DFT results

NaMnP in P4/nmm by AM05 → density of states within about 0.2 eV of the Fermi energy 0.572 states/eV per atom, degree of spin polarisation around EF -36.46 %, largest local spin magnetic moment μ_spin 1.435 μ_B [lab value: ordered moment = 3.63 μB (powder, for Mn, 15 K, neutron diffraction)]
ZrSnTe4, sheet, -1% biaxial strain in its plane by GGA-PBE (remark: doubtful) → density of states within about 0.2 eV of the Fermi energy 0.342 states/eV per atom